Computed values

Crystal  Symmetry  System  observed  Theory  Remark  Result
TaNbMoAu  F-43m  -  -  PBEsol  without LO-TO splitting  highest zone-center phonon 204 cm-1
LaPd2Ag3  P6/mmm  -  -  SevenNet-l3i5 (machine-learned potential)  -  elastic constant C44 32.44 GPa; Poisson's ratio (Hill average) 0.341; longitudinal speed of sound in a polycrystal 3.924 km/s; transverse speed of sound in a polycrystal 1.928 km/s; elastic Debye temperature 235.4 K
Ga2 P4 Si1 Zn1  I-42m  -  -  MACE-MPA-0+D3(BJ) (machine-learned potential)  -  volume 19.6 Å³/atom
chalcopyrite AgGaS2  I-42d  +0.75% uniaxial strain along [001]  unstrained AgGaS2 (I-42d): static permittivity 8.41 (average over crystal directions)  r²SCAN  -  static dielectric constant 9.0
LaAg2Si2  Fmmm  -  -  r²SCAN  -  calculated band gap 0.00 eV
NiRhF6  R-3  -1.2% biaxial strain in the (0001) plane  -  sX-LDA  -  calculated band gap 2.72 eV
Cd1 Hg2 Se1 Te2  P3m1  -  -  LDA  without LO-TO splitting  highest zone-center phonon 174 cm-1
Cu3Au-type HfPt3  -  -0.75% (001) biaxial strain  -  r²SCAN  without LO-TO splitting  highest zone-center phonon 170 cm-1